DFT results

* fcc Ni, -1.5% uniaxial strain along [111]: OFR2 atomic volume 10.3 Å³/atom [measured: unstrained Ni (Fm-3m): volume 10.94 Å³/atom (diffraction)]
* BaGeNa2SSe3 in P1: PET-OMAD-S (machine-learned potential) atomic volume 25.3 Å³/atom
* CoS4Ti2 in C2/m: MACE-MPA-0 (machine-learned potential) atomic volume 15.9 Å³/atom
* Cu7O12Sc in Im-3, -1.5% biaxial strain in the (110) plane: DFT (r2SCAN) atomic volume 9.2 Å³/atom
* C3H5As3O8 in Cmc2_1: rVV10 atomic volume 11.5 Å³/atom
* C6H4Br2O2S in Pc: PET-MAD-S 1.6+D3(BJ) (machine-learned potential) atomic volume 13.7 Å³/atom
* LaO4ScSr in I4mm: DFT-PBEsol atomic volume 14.3 Å³/atom
* K4NbO12Ta3 in Im-3m, +2% biaxial strain in the (111) plane: MACE-MPA-0 (machine-learned potential) atomic volume 13.5 Å³/atom
* Pt3SSe3Te2 in Cm, +2% biaxial strain in the (001) plane: rev-vdW-DF2 atomic volume 22.8 Å³/atom
* Ba3S4Sn in Pmm2: DFT (r2SCAN) atomic volume 31.4 Å³/atom
* α-PbO2-type GeO2, -3% biaxial strain in the (010) plane: PBEsol+D3(BJ) atomic volume 8.9 Å³/atom [measured: unstrained GeO2 (P42/mnm): volume 9.21 Å³/atom (diffraction)]
* PSi3Ta4 in R-3m: hybrid DFT (HSE06) atomic volume 16.6 Å³/atom
* Pb4Se4TeZn in P3m1: GFN1-xTB (tight binding) atomic volume 27.0 Å³/atom
* Mn3FePd4 in P2/m, -0.5% biaxial strain in the (001) plane: DFT-PBEsol atomic volume 14.0 Å³/atom
* In2MgN in P6_3/mmc: DFT (r2SCAN) atomic volume 18.3 Å³/atom
* Fe5SiZn2 in Cmmm: PET-OMat-S (machine-learned potential) (remark: not the ground state) atomic volume 12.0 Å³/atom
* AgPt7 in R-3m, at 5 GPa: DFT-PBEsol atomic volume 14.9 Å³/atom
* Cu7Rh in Fm-3m, +2% biaxial strain in the (001) plane: DFT (r2SCAN) atomic volume 11.9 Å³/atom
* SbSi in R3m: rVV10 atomic volume 29.1 Å³/atom
* C2H3AuClN in P2_1/m: rVV10 atomic volume 13.9 Å³/atom
* CuGe4Lu2Rh in Amm2, -3% uniaxial strain along [010]: DFT-PBEsol atomic volume 17.5 Å³/atom
* Mg5SSeTe3 in R3m: DFT-PBEsol atomic volume 29.5 Å³/atom
* As3Ga5In3Sb5 in Pmm2, +1.5% biaxial strain in the (100) plane: DFT-PBEsol atomic volume 29.0 Å³/atom
* C6Cl4O2 in P2_1/c, +0.75% biaxial strain in the (001) plane: rVV10 atomic volume 16.4 Å³/atom [measured: unstrained C6Cl4O2 (P21/c): volume 17.01 Å³/atom (100 K, diffraction)]